{"formula": "GdPdBi", "sg": "F-43m", "xc": "r2SCAN+rVV10", "elastic tensor component C33 [GPa]": 145, "elastic tensor component C44 [GPa]": 42.0, "elastic tensor component C66 [GPa]": 42.0}
{"formula": "Ba₃Sr₂Ti₅O₁₅", "sg": "C2/m, #12", "xc": "vdW-DF2", "lattice parameter a [angstrom]": 17.168, "lattice constant b [angstrom]": 5.730, "c-axis lattice parameter [angstrom]": 7.017, "interaxial angle β [°]": 105.79}
{"formula": "CrF₃", "sg": "R3̄c, #167", "xc": "vdW-DF-cx", "spin magnetic moment of Cr [Bohr magnetons]": 2.39, "experiment": "ordered moment 3 μB (for Cr, 4.2 K)"}
{"formula": "B20 FeGe", "sg": "P2₁3, #198", "xc": "HSE06+D3", "magnetization M [Bohr magnetons per atom]": 1.16, "experiment": "saturation moment per atom 0.5 μB (B20, bulk, field-saturated helimagnet)"}
{"formula": "rutile-type MnF₂", "case": "with r2SCAN cell and atomic positions", "xc": "HSE06 hybrid DFT", "remark": "on the structure from r²SCAN, of the electrons alone, at long wavelengths", "refr. index": 1.51, "Δn": 0.0258, "experiment": "refractive index 1.476 (rutile, single crystal), size of the birefringence 0.029 (at 632 nm)"}
{"formula": "YGa2", "sg": "P6/mmm", "xc": "HSE06+D3", "lattice parameter a [angstrom]": 4.140, "c-axis lattice parameter [angstrom]": 4.030, "experiment": "a = 4.211, c = 4.112 Å (diffraction)"}
{"formula": "rock-salt AgCl", "sg": "Fm-3m", "xc": "r2SCAN meta-GGA", "elastic tensor component C33 [GPa]": 70.1, "elastic tensor component C44 [GPa]": 5.6, "elastic tensor component C66 [GPa]": 5.6, "experiment": "C44 6.25 GPa (NaCl structure, single crystal, 298 K)"}
{"formula": "B1 SrTe", "xc": "MS2", "formation enthalpy [eV per atom]": -1.82}
{"formula": "HfRh", "sg": "Pm-3m", "xc": "r2SCAN+D4", "spin magnetic moment of Rh [Bohr magnetons]": 0.00}
{"formula": "phenacite-type Ge₃N₄", "xc": "OFR2", "lattice parameter a [angstrom]": 8.059, "c-axis lattice parameter [angstrom]": 3.084, "experiment": "a = 8.038, c = 3.074 Å (powder)"}
{"formula": "geikielite (MgTiO3)", "sg": "R-3", "xc": "r2SCANh", "highest Γ phonon frequency (with NAC) [cm-1]": 834}
{"formula": "rocksalt SrS", "sg": "Fm3̄m, #225", "xc": "PET-MAD (a learned potential that was trained on r2SCAN), at its own relaxed structure and not DFT's", "cell volume per atom [A^3/atom]": 27.6, "experiment": "volume 27.26 Å³/atom (diffraction)"}